{"compound": "AlN", "system": "(10-10) surface, thickness t = 8.1 Å", "method": "HSE06", "EA [eV]": 2.7, "expt.": "AlN (wurtzite, P63mc): electron affinity = 1.9 eV (298 K)"}
{"compound": "HfNbC2", "space_group": "P4/mmm", "system": "(110) surface, 6.9 Å film", "method": "MACE-MPA-0 (machine-learned potential)", "E_surf [J/m^2]": 1.9}
{"compound": "rock-salt ScN", "system": "(001) surface, thickness t = 13.5 Å", "method": "PET-MAD-S 1.6 (machine-learned potential)", "E_surf [J/m^2]": 1.5}
{"compound": "GaAlNAs", "space_group": "P3m1", "system": "(11-20) surface, 7.1 Å film", "method": "PBEsol", "mean nearest-neighbor separation [angstrom]": 2.003, "film thickness t from the outermost nuclear positions [angstrom]": 6.643, "minimum nearest-neighbour distance [angstrom]": 1.811}
{"compound": "Li5In4", "space_group": "P-3m1", "system": "(11-20) surface, thickness t = 9.4 Å", "method": "PBEsol", "mean nearest-neighbor separation [angstrom]": 2.851, "film thickness t from the outermost nuclear positions [angstrom]": 7.853, "minimum nearest-neighbour distance [angstrom]": 2.777}
{"compound": "BiSbSe2Te", "space_group": "R3m", "system": "sheet, 1 layer", "method": "PBEsol+D3(BJ)", "cleavage energy Ecl [J/m^2]": 0.7}
{"compound": "PtPdSi2", "space_group": "Pmc21", "system": "(010) surface, thickness t = 18.0 Å", "method": "PBEsol", "mean nearest-neighbor separation [angstrom]": 2.404, "film thickness t from the outermost nuclear positions [angstrom]": 16.75, "minimum nearest-neighbour distance [angstrom]": 2.363}
{"compound": "W2MoS6", "space_group": "Cm", "method": "PBE+D3(BJ)", "lattice parameter along the a axis [angstrom]": 15.09, "unit cell dimension b [angstrom]": 3.155, "c-axis lattice parameter [angstrom]": 7.033, "mass density [g/cm^3]": 6.999, "mean nearest-neighbor separation [angstrom]": 2.403, "β (conventional cell) [°]": 111.7}
{"compound": "LaPt2GeSi", "space_group": "Pmm2", "system": "(010) surface, 6.5 Å film", "method": "PBEsol", "density of electronic states g(E) within roughly 0.2 eV on either side of the Fermi level [states/eV per atom]": 0.671}
{"compound": "Pb4CdSe5", "space_group": "I4/mmm", "method": "PBEsol", "lattice parameter along the a axis [angstrom]": 4.279, "c-axis lattice parameter [angstrom]": 29.88}
{"compound": "CsBC7", "space_group": "Amm2", "method": "PBEsol", "lattice parameter along the a axis [angstrom]": 5.937, "unit cell dimension b [angstrom]": 5.057, "c-axis lattice parameter [angstrom]": 8.751, "mass density [g/cm^3]": 2.879, "mean nearest-neighbor separation [angstrom]": 1.640, "average distance from Cs to its 12 nearest neighbors [angstrom]": 3.321}
{"compound": "InGaAl2N4", "space_group": "Pm", "system": "neutral V_N (site 3 of 4), calculated in a cell of 32 atoms", "method": "MS2", "total spin magnetic moment of the cell [Bohr magnetons]": 0.993, "maximum site-projected spin moment [Bohr magnetons]": 0.141}
{"compound": "Pd4Se4Te3S", "space_group": "P1", "method": "PET-OMAD-S (machine-learned potential)", "Debye characteristic temperature from elastic data [K]": 208.3}
{"compound": "rock-salt MgSe", "space_group": "Fm-3m", "system": "(001) surface, thickness t = 13.6 Å", "method": "HSE06@PBE", "EA [eV]": 3.1}
{"compound": "carobbiite (KF)", "system": "(001) surface, thickness t = 16.3 Å", "method": "HSE06@PBE", "ionization potential [eV]": 7.8, "expt.": "KF (Fm-3m): ionisation energy = 10.44 eV (photoelectric threshold)"}
{"compound": "Mo3WSe6Te2", "system": "nanosheet", "method": "PBEsol", "remark": "doubtful", "ionization potential [eV]": 5.0}
{"compound": "ThCr2Si2-type ScCo2Si2", "method": "PBE", "remark": "doubtful: it includes the strain energy of another functional's geometry", "heat of formation [eV per atom]": -0.7}
{"compound": "Pt4InSb", "space_group": "C2/m", "system": "(010) surface, thickness t = 5.9 Å", "method": "PBEsol", "vacuum work function [eV]": 4.9}
{"compound": "pyrite PtP2", "system": "(001) surface, thickness t = 5.7 Å", "method": "LDA", "theoretical minimum direct band gap [eV]": 0.485}
{"compound": "Ge2Si", "space_group": "P3m1", "method": "PBE", "remark": "doubtful: it includes the strain energy of another functional's geometry", "heat of formation [eV per atom]": 0.0}
{"compound": "HfTeHF", "space_group": "Pmmm", "method": "revTPSS", "remark": "doubtful: it includes the strain energy of another functional's geometry", "mixing enthalpy with respect to P4/mmm HfTeF2 and P4/mmm HfTeH2 [meV atom⁻¹]": -9.537}
{"compound": "Co3Pd", "space_group": "Pmm2", "system": "Ag_Pd, sublattice concentration 1/8", "method": "r²SCAN", "remark": "doubtful: it includes the strain energy of another functional's geometry", "substitution energy E_sub [eV]": 1.2}
{"compound": "MgSnSb2", "space_group": "R3m", "system": "Cu substituting for Mg, 14.3% Cu", "method": "rSCAN", "density of electronic states g(E) within roughly 0.4 eV on either side of the Fermi level [states/eV per atom]": 0.233}
{"compound": "MgHg3Zn2S6", "space_group": "P3m1", "method": "HSE06@PBE", "theoretical largest gap near EF [eV]": 1.225, "theoretical HOMO-LUMO energy gap ΔEHL [eV]": 1.225}
{"compound": "rock-salt YSe", "space_group": "Fm-3m", "method": "r²SCAN", "density of electronic states g(E) within roughly 0.4 eV on either side of the Fermi level [states/eV per atom]": 0.476}
{"compound": "FeCo3", "space_group": "C2/c", "method": "MEAM (force field)", "lowest zone-centre optic mode frequency (negative when imaginary) [cm-1]": 107.7}
{"compound": "Si2CGe", "space_group": "P3m1", "system": "neutral Si_C, calculated in a cell of 36 atoms", "method": "rev-vdW-DF2", "density of electronic states g(E) within roughly 0.4 eV on either side of the Fermi level [states/eV per atom]": 0.198}
{"compound": "GaAlAsSb", "space_group": "Pmm2", "system": "neutral Ga-on-Al antisite, 32-atom cell, from the pure elements", "method": "PBE+D3(BJ)", "remark": "doubtful: it includes the strain energy of another functional's geometry", "defect formation energy [eV]": 0.1}
{"compound": "ordered Ge0.375Si0.625", "space_group": "R3m", "system": "As_Si (site 5 of 5), x_As = 20%", "method": "TPSS", "theoretical HOMO-LUMO energy gap ΔEHL [eV]": 0.000}
{"compound": "Si", "system": "(001) surface, 15.0 Å film with H-terminated surfaces", "method": "LAK", "remark": "doubtful: it includes the strain energy of another functional's geometry", "surface energy referenced to the bulk and molecular H2 [J/m^2]": 0.364}
{"compound": "InAlO3", "space_group": "R3m", "system": "(11-20) surface, 9.8 Å film", "method": "PBE", "EA [eV]": 4.4}
{"compound": "BaBiO2Cl", "space_group": "Cmcm", "system": "(100) surface, thickness t = 11.6 Å", "method": "HSE06", "theoretical minimum direct band gap [eV]": 3.054, "expt.": "bulk BaBiO2Cl (Cmcm): band gap = 3.71 eV (powder, UV-vis diffuse reflectance)"}